InGa2AlO6 (Cm) by HSE06@PBE => calculated minimum direct energy gap 3.843 eV
SrHfC3N6 (#146) by PBE0@PBE => calculated minimum direct energy gap 5.797 eV
Zr3Ge3N8 (R-3m) by HSE06@PBE => calculated minimum direct energy gap 2.776 eV
Tl3SbTe3 (R3m) by GW (G₀W₀@PBEsol) => calculated minimum direct energy gap 0.514 eV
beta-ZnP2O6, +1% uniaxial strain along [100] by HSE06@PBE => calculated minimum direct energy gap 6.857 eV
ordered Cs0.5Na1.5Se3 (#8) by HSE06@PBE => calculated minimum direct energy gap 1.557 eV
hexagonal BN by rVV10 => calculated minimum direct energy gap 3.597 eV [experiment: BN (hexagonal layered, P63/mmc): smallest direct gap = 6.36 eV (film, 300 K, photocurrent excitation spectroscopy)]
Y2ZrO5 (#62), +2% uniaxial strain along [001] by GGA-PBEsol => calculated minimum direct energy gap 3.887 eV
ScLuAl2S6 (P21/c) by HSE => calculated minimum direct energy gap 2.200 eV
ordered MoSe0.25Te1.75 (#6), +3% biaxial strain in the (001) plane, other dimensions held by HSE06@PBE => calculated minimum direct energy gap 1.164 eV
LaBi2O4Cl (P4/mmm), on the lattice of YBi2O4Cl by HSE => calculated minimum direct energy gap 2.693 eV [experiment: unstrained LaBi2O4Cl (P21/c): band gap = 2.79 eV (powder, optical absorption edge)]
SnSiS2Se2 (#10) by LDA => calculated minimum direct energy gap 0.641 eV
ordered MoS1.5Se0.5 (#156), -3% uniaxial strain along [1-100] by rSCAN => calculated minimum direct energy gap 1.541 eV
HfTiZr2O8 (#2) by HSE => calculated minimum direct energy gap 4.038 eV
cubic LaAlO3 (Pm-3m), at 2 GPa by GGA-PBEsol => calculated minimum direct energy gap 3.530 eV [experiment: LaAlO3 (perovskite, R-3c) at ambient pressure: band gap = 5.6 eV]
ScGaBN3 (#164), on the lattice of ScAlBN3 by GGA-PBEsol => calculated minimum direct energy gap 0.768 eV